formula  symmetry  case  observed  functional  remark  result
Ba2Co2OS2F2  I4/mmm, No. 139  -  -  PBEsol  doubtful  lattice constant c 18.85 Å
InPS4  I-4, No. 82  under uniaxial strain of +1% in the [100] direction  unstrained InPS4 (I-4): a = 5.623, c = 9.058 Å (diffraction); unstrained InPS4 (tetragonal, I-4): density 3.16 g/cm³  PBE  -  lattice constant c 9.086 Å; density 2.892 g/cm³; mean distance to the nearest neighbour 2.137 Å; shortest distance from In to its first shell of neighbours 2.524 Å; longest distance from In to its first shell of neighbours 2.525 Å; mean transverse strain -0.199 %
BaMnSb2  I4/mmm, No. 139  (100) in-plane biaxial strain of +1.2%  unstrained BaMnSb2 (D023, I4/mmm): a = 4.53, c = 24.34 Å  PBEsol  -  lattice constant c 24.29 Å; density 6.200 g/cm³; mean distance to the nearest neighbour 3.000 Å; shortest distance from Mn to its first shell of neighbours 2.688 Å; longest distance from Mn to its first shell of neighbours 2.698 Å; strain normal to the (100) plane -0.907 %
CuS  P4_2/mmc, No. 131  under uniaxial strain of +0.8% in the [100] direction  unstrained CuS (covellite, P63/mmc): density 4.6 g/cm³  PBEsol  -  lattice constant c 5.914 Å; density 4.543 g/cm³; mean distance to the nearest neighbour 2.266 Å; shortest distance from S to its first shell of neighbours 2.264 Å; longest distance from S to its first shell of neighbours 2.270 Å
BaZnF4  R-3m, No. 166  P = 10 GPa  -  PBEsol  doubtful  lattice constant c 17.62 Å
Ta3V7Ge6  P-62m  +1.5% biaxial strain in the (10-10) plane  -  PBEsol  -  lattice constant c 5.001 Å; density 9.443 g/cm³; mean distance to the nearest neighbour 2.514 Å; shortest distance from Ta to its first shell of neighbours 2.585 Å; longest distance from Ta to its first shell of neighbours 3.258 Å; strain normal to the (10-10) plane -0.934 %
PbGe2C  P3m1  -  -  rev-vdW-DF2  doubtful  lattice constant c 8.598 Å
K2HgAs  P63/mmc  -1% biaxial strain in the (10-10) plane  -  PBEsol  -  lattice constant c 10.41 Å; density 4.838 g/cm³; mean distance to the nearest neighbour 3.206 Å; shortest distance from K to its first shell of neighbours 3.441 Å; longest distance from K to its first shell of neighbours 3.490 Å; strain normal to the (10-10) plane 1.428 %
Co3PdSi4  R3  -1% biaxial strain in the (10-10) plane  -  PBEsol  -  lattice constant c 7.796 Å; density 7.303 g/cm³; mean distance to the nearest neighbour 2.323 Å; shortest distance from Si to its first shell of neighbours 2.308 Å; longest distance from Si to its first shell of neighbours 2.916 Å; strain normal to the (10-10) plane 0.945 %
beta-Si3N4  -  (11-20) in-plane biaxial strain of +1.5%  unstrained Si3N4 (β (hP14), P63/m): a = 7.608, c = 2.911 Å; unstrained Si3N4 (β, P63/m): density 3.187 g/cm³ (calculated from lattice constants)  PBEsol  -  lattice constant c 2.955 Å; density 3.118 g/cm³; mean distance to the nearest neighbour 1.744 Å; shortest distance from Si to its first shell of neighbours 1.738 Å; longest distance from Si to its first shell of neighbours 1.761 Å; strain normal to the (11-20) plane -1.111 %
Li2ZnOSe  P4/mmm, No. 123  under uniaxial strain of -1.2% in the [100] direction  -  PBE  -  lattice constant c 4.096 Å; density 4.515 g/cm³; mean distance to the nearest neighbour 2.153 Å; shortest distance from Li to its first shell of neighbours 1.964 Å; longest distance from Li to its first shell of neighbours 1.992 Å; mean transverse strain 0.285 %
Li9P2N  R-3m  -1.5% biaxial strain in the (10-10) plane  -  PBEsol  -  lattice constant c 13.09 Å; density 1.210 g/cm³; mean distance to the nearest neighbour 2.151 Å; shortest distance from Li to its first shell of neighbours 1.879 Å; longest distance from Li to its first shell of neighbours 2.650 Å; strain normal to the (10-10) plane 0.303 %
Hf2Au  I4/mmm, No. 139  -  a = 3.231, c = 11.606 Å (diffraction)  PBEsol  doubtful  lattice constant c 11.52 Å
In2PAs  P-4m2, No. 115  (100) in-plane biaxial strain of +1%  -  LDA  -  lattice constant c 5.989 Å; density 5.266 g/cm³; mean distance to the nearest neighbour 2.565 Å; shortest distance from In to its first shell of neighbours 2.548 Å; longest distance from In to its first shell of neighbours 2.613 Å; strain normal to the (100) plane -0.690 %
Ba3N  P6_3/mcm, No. 193  -  a = 7.642, c = 7.05 Å (293 K)  PBEsol  doubtful  lattice constant c 6.895 Å; mean distance to the nearest neighbour 2.678 Å
rutile HfO2  P42/mnm  -  -  PBEsol  doubtful  lattice constant c 3.215 Å; mean distance from the Hf site to its 6 nearest neighbours 2.089 Å